DFT results

| Crystal | Space group | System | Method | Result | experiment |
|---|---|---|---|---|---|
| PbRuSrBaO6 | #82 | - | DFT (PBEsol) | total magnetic moment per atom 0.24 μB/atom | - |
| Au-Cu-In compound AuCu7In4 | #164 | - | PET-OMat-S (machine-learned potential) | cell volume per atom 15.8 A^3/atom | - |
| titanium carbide (Ti8C5) | #166 | -2.25% equibiaxial strain in (0001) | DFT (PBE) | cell volume per atom 12.0 A^3/atom | - |
| Co3Nb3Ge2Si | #189 | - | DFT (PBE) | electronic DOS g(E_F) 0.630 states/eV per atom; spin polarisation in the vicinity of the Fermi level 16.94 % | - |
| HfSSe | P3m1 | P3m1 order with 50% unlike pairs | optB88-vdW | E − E(P3m1 order, 25% unlike pairs) -3.375 meV atom⁻¹ | - |
| ScVNb2O8 | C222 | on the lattice of ScAlNb2O8 | MS2 | density of states within about 0.4 eV of the Fermi energy 0.203 states/eV per atom; spin polarisation in the vicinity of the Fermi level 83.04 %; largest atomic spin magnetic moment 1.695 Bohr magnetons | - |
| zinc blende manganese(II) telluride | - | at 3 gigapascals | DFT-LDA | cell volume per atom 25.9 A^3/atom | MnTe (P63/mmc) at ambient pressure: volume 25.25 Å³/atom (diffraction) |
| MoWS3Se | #156 | +0.5% equibiaxial strain in (0001) | PBE+D3(BJ) | cell volume per atom 18.1 A^3/atom | - |
| Ge4NF4Cl | - | atomically thin sheet | SCAN | theoretical minimum direct energy gap 3.691 eV | - |
| Co-Ni-Cu-Sn compound CoNi2Cu3Sn2 | #6 | - | DFT-LDA | ΔE_f 0.00 eV per atom | - |
| lithium strontium phosphide (LiSrP) | #189 | using the LiBaP cell parameters | DFT-LDA | theoretical minimum direct energy gap 1.293 eV | - |
| sodium copper hafnium selenide (NaCuHfSe3) | #62 | - | PET-OMat-S (machine-learned potential) | cell volume per atom 22.6 A^3/atom | volume 22.00 Å³/atom (diffraction) |